Experiment gives Cu2CdSnSe4 (I-42m) a volume of 24.26 Å³/atom (diffraction). DFT-r2SCAN predicts that Cu2CdSnSe4 (Pmm2) has a V/N of 25 Å3/atom.

HSE06+D3 predicts that RuN3O3Cl (P63mc, hexagonal) has a V/N of 18 Å3/atom.

DFT-r2SCAN predicts that Al4BN4Sb (R3m, rhombohedral) (at 1 GPa) has a V/N of 12 Å3/atom.

DFT-PBEsol gives Ru2NiCu5 (C2/m) (at 20 GPa) a V/N of 11 Å3/atom.

DFT-PBEsol gives CaCrH6 (R-3, rhombohedral) a V/N of 8 Å3/atom.

DFT-PBEsol predicts that Hf4Ga3Al (Pmm2) has a V/N of 18 Å3/atom.

AM05 predicts that sodium aurate (NaAuO2) (Cmcm, orthorhombic) has a V/N of 16 Å3/atom.

MACE-MPA-0 (machine-learned potential) predicts that Ru3CoNiSi5 (P4mm, tetragonal) (at 8 GPa) has a V/N of 12 Å3/atom.

DFT-PBEsol gives Ru2Te3 (R-3) a V/N of 22 Å3/atom.

In the lab, PbAl2O4 (P1) shows a volume of 14.14 Å³/atom (diffraction). DFT-PBEsol gives lead aluminate (PbAl2O4) (P21/m, monoclinic) a V/N of 11 Å3/atom.

MACE-MPA-0 (machine-learned potential) predicts that Ta2N2SO (P-1) has a V/N of 13 Å3/atom.

PET-OMAD-S (machine-learned potential) gives CsAlS2 (C2/c) a V/N of 30 Å3/atom.

DFT-HSE06 predicts that Pt2NiAg3 (C2/m, monoclinic) has a V/N of 15 Å3/atom.

Experimentally, unstrained C4H4N8O2 (P21/c) has a volume of 10.03 Å³/atom (153 K, diffraction). HSE06+D3 predicts that C4H4N8O2 (P21/c, monoclinic) (+2.4% uniaxial strain along [001]) has a V/N of 10 Å3/atom.

GFN1-xTB (tight binding) gives Al4P2AsSb (P3m1) a V/N of 22 Å3/atom.

DFT-PBEsol predicts that Ti6RuTeSe (P-6) has a V/N of 16 Å3/atom.

DFT-r2SCAN gives K2Li4SbAs (Pmm2, orthorhombic) (+2.25% biaxial strain in the (001) plane) a V/N of 26 Å3/atom.

SevenNet-0 (machine-learned potential) predicts that Nb6GaPt (Pm-3, cubic) has a V/N of 18 Å3/atom.

DFT-r2SCAN gives Mn2PdAuSb2 (P-4m2, tetragonal) a V/N of 21 Å3/atom.

MACE-MPA-0 (machine-learned potential) predicts that HfScIr2 (Fm-3m) has a V/N of 17 Å3/atom.

r²SCAN+rVV10 predicts that niobium(IV) oxychloride (NbOCl2) (C2/m, monoclinic) has a V/N of 20 Å3/atom.

DFT-PBEsol gives Ba2CdPb7 (P-4m2, tetragonal) a V/N of 34 Å3/atom.

DFT-HSE06 gives W3Si2 (P4/mbm, tetragonal) (-2% biaxial strain in the (001) plane) a V/N of 14 Å3/atom.

GFN1-xTB (tight binding) predicts that WMo3SSe7 (Pm, monoclinic) (remark: doubtful: it relaxed to a cell whose proportions differ from the given one's by over 8%) has a V/N of 19 Å3/atom.